Calculated properties

## Ta5MoC6 [No. 12], (100) slab, 4.7 Å thick
r2SCAN results
work function: 4.20 eV

## Ti2Mo3, thin film exposing the (100) face, roughly 13 Å in thickness, a {211} face of the cubic parent, outermost titanium substituted with tantalum
PBEsol results
work function: 3.90 eV

## Co, thin film exposing the (110) face, approx. thickness 9 Å, Ir instead of the outermost Co
PBEsol results
work function: 5.25 eV

## W, (311) slab, 5.8 Å thick
PBE results
work function: 4.08 eV
measured: work function = 4.5 eV (bcc, single crystal, (311) face, probe-hole field emission microscopy)

## C [R-3m], sheet, 2 layers
LAK results
work function: 4.25 eV
measured: C (P63/mmc): work function = 4.8 eV (film, 7 layers, Kelvin probe force microscopy in ultra-high vacuum)

## IrNi2Cu [No. 47], (110) slab, 6.3 Å thick
PBEsol results
work function: 5.28 eV

## ZrTa2C3 [No. 164], (10-10) slab, 5.5 Å thick
PBEsol results
work function: 4.56 eV

## MnZn [No. 221], (110) slab, 8.3 Å thick
PBEsol results
work function: 4.72 eV

## Ru3Rh4 [C2/m], (100) surface, 4.5 Å film
PBE results
work function: 4.68 eV

## Zr2AlN [No. 194], (10-10) slab, 5.6 Å thick
PBEsol results
work function: 4.11 eV

## PtIrGeSi [No. 31], (100) slab, 5.4 Å thick
PBEsol results
work function: 4.82 eV

## LuS, thin film exposing the (001) face, approx. thickness 11 Å, Zr instead of the outermost Lu
LDA results
work function: 3.50 eV